Simulation summary

As measured, LaAlO3 (rhombohedral perovskite, R-3c) has a density of 6.51 g/cm³. lanthanum aluminium oxide (LaAlO$_3$) [Imma] was studied in DFT-PBE, where its lattice constant a equals 5.396 Å, its lattice constant b equals 7.622 Å, its lattice constant c equals 5.419 Å, its density equals 6.374 g/cm³, its mean distance to the nearest neighbour equals 2.030 Å and its shortest distance from Al to another atom equals 1.921 Å. ordered Hf$_{0.5}$Ti$_{0.5}$O$_2$ [I$\bar{4}$m2] (5 GPa) was studied in vdW-DF-cx (remark: without LO-TO splitting), where its top optical phonon equals 711 cm⁻¹. Experimentally, unstrained CoFe (Pm-3m) has a volume of 11.66 Å³/atom (diffraction). CoFe [P$\bar{3}$m1] ((10$\bar{1}$0) in-plane biaxial strain of -1.5%) was studied in DFT-PBEsol (remark: doubtful), where its volume equals 10.0 Å³ per atom. Li2O [Fm-3m] was studied in GW (G0W0 from PBE), where its calculated smallest direct gap equals 7.879 eV.